Simulation summary

In6ClBr5 in C2/m was studied in r2SCAN, where its mean atomic volume equals 31 A^3/atom.
Ti6BSi2 in P-62m was studied in PET-OMat-S (machine-learned potential), where its mean atomic volume equals 15 A^3/atom. Experimentally, it has a volume of 14.86 Å³/atom (diffraction).
In2SbBi in R3m was studied in PBEsol+D3, where its mean atomic volume equals 36 A^3/atom.
Within PBE, Sr2TiPbO6 in P4/mmm is found to have a mean atomic volume of 14 A^3/atom.